DFT results

| Formula | Space group | System | Theory | Remark | Result | experiment |
|---|---|---|---|---|---|---|
| BaMgSi | Pnma | neutral Mg vacancy, 24-atom cell | HSE06 | - | computed max. energy gap near E_F 0.356 eV; computed E_LUMO − E_HOMO 0.000 eV | - |
| sodium hydrogen sulfide (NaHS) | R3m, no. 160 | phosphorus-on-sulfur substitution, 1 out of 12 | mBEEF | - | computed max. energy gap near E_F 3.111 eV; computed E_LUMO − E_HOMO 0.000 eV | - |
| Cd2Sn3ZnO6 | Cm, no. 8 | neutral copper interstitial, supercell of 24 atoms | r2SCAN-L | doubtful | computed max. energy gap near E_F 0.349 eV | - |
| NaLi2AsO4 | Pmn21, no. 31 | platinum-on-lithium substitution, 25% Pt substitution | AK13 | - | computed max. energy gap near E_F 2.015 eV; computed E_LUMO − E_HOMO 0.000 eV | - |
| SrSi7P10 | P1 | - | HSE06 | - | computed max. energy gap near E_F 1.357 eV; computed E_LUMO − E_HOMO 1.357 eV | - |
| Zr2PtS6 | P-3m1 | - | r²SCAN | - | computed max. energy gap near E_F 0.819 eV; computed E_LUMO − E_HOMO 0.819 eV | - |
| MgSn3O4 | - | neutral Sn vacancy (site 1 of 2) in a sheet, 32-atom cell | HSE06 | - | computed max. energy gap near E_F 1.555 eV; computed E_LUMO − E_HOMO 1.207 eV; net magnetic moment of the simulation cell (spin only) 2 μ_B; maximum site-projected spin moment 0.109 μ_B | - |
| Cd5ZnS2Te4 | P1, no. 1 | - | r²SCAN | - | computed max. energy gap near E_F 0.962 eV; computed E_LUMO − E_HOMO 0.962 eV | - |
| NiCuC4N4 | - | neutral C-on-N antisite in a sheet, 20-atom cell | HSE06 | doubtful | computed max. energy gap near E_F 1.373 eV | - |
| BaSbGaS4 | P21/m | - | HSE06 | - | computed max. energy gap near E_F 2.885 eV; computed E_LUMO − E_HOMO 2.885 eV | - |
| InAl4PAs4 | Imm2, no. 44 | neutral hydrogen interstitial, supercell of 50 atoms | LAK | - | computed max. energy gap near E_F 1.883 eV; computed E_LUMO − E_HOMO 0.000 eV | - |
| In3Ga2N5 | R3m | neutral In vacancy (site 1 of 3), 30-atom cell | TPSSh | doubtful | computed max. energy gap near E_F 0.528 eV; computed E_LUMO − E_HOMO 0.528 eV | - |
| Mg2CdZnO4 | Cm, no. 8 | neutral oxygen vacancy (next to 2 Cd, 1 Mg and 1 Zn), supercell of 32 atoms | LDA | - | computed max. energy gap near E_F 1.047 eV; computed E_LUMO − E_HOMO 1.047 eV | - |
| Hg5Zn3Te8 | P1 | - | r2SCAN50 | - | computed max. energy gap near E_F 2.656 eV; computed E_LUMO − E_HOMO 2.656 eV | - |
| CsCoC4O4 | I-4 | Cl substituting for O, 1 in 16 | r²SCAN | - | computed max. energy gap near E_F 1.308 eV; computed E_LUMO − E_HOMO 1.308 eV | - |
| scheelite-type BaWO4 | I41/a | - | HSE06 | - | computed max. energy gap near E_F 6.419 eV; computed E_LUMO − E_HOMO 6.419 eV | - |
| K3Ta2NbO9 | Cmmm, no. 65 | neutral fluorine interstitial, supercell of 30 atoms | HSE06 | - | computed max. energy gap near E_F 2.962 eV; computed E_LUMO − E_HOMO 2.962 eV; net magnetic moment of the simulation cell (spin only) 1 μ_B; maximum site-projected spin moment 0.727 μ_B | - |
| Ba2NCl | R-3m, no. 166 | - | HSE06 | - | computed max. energy gap near E_F 1.945 eV; computed E_LUMO − E_HOMO 1.945 eV | - |
| Pd2GeO6 | - | freestanding sheet | r²SCAN | - | computed max. energy gap near E_F 1.913 eV; computed E_LUMO − E_HOMO 1.913 eV | - |
| MgGeSn2O6 | R3, no. 146 | - | LDA | - | computed max. energy gap near E_F 1.952 eV; computed E_LUMO − E_HOMO 1.952 eV | - |
| Mg2ScSbO6 | R3, no. 146 | neutral antimony vacancy, supercell of 40 atoms | DD-r2SCANH | doubtful | computed max. energy gap near E_F 2.170 eV | - |
| BeZnTe2 | Pmn21 | Bi substituting for Te (next to 3 Be and 1 Zn), 1 in 16 | LDA | - | computed max. energy gap near E_F 1.641 eV; computed E_LUMO − E_HOMO 0.000 eV | - |
| α-lithium magnesium nitride | F-43m, no. 216 | cadmium-on-lithium substitution, 1 out of 16 | TASK | doubtful: the moment doesn't fit the electron count, so bands are partly filled on this k-mesh | computed max. energy gap near E_F 3.024 eV; computed E_LUMO − E_HOMO 0.000 eV | undoped LiMgN (alloy, Fm-3m): band gap = 3.2 eV (photoacoustic spectroscopy) |
| Ruddlesden-Popper strontium orthotitanate | I4/mmm, no. 139 | selenium-on-oxygen substitution (next to 1 Ti), 2.78% Se substitution | HSE06 | - | computed max. energy gap near E_F 3.021 eV; computed E_LUMO − E_HOMO 3.021 eV | undoped Sr2TiO4 (I4/mmm): band gap = 3.52 eV (powder, 295 K, diffuse reflectance) |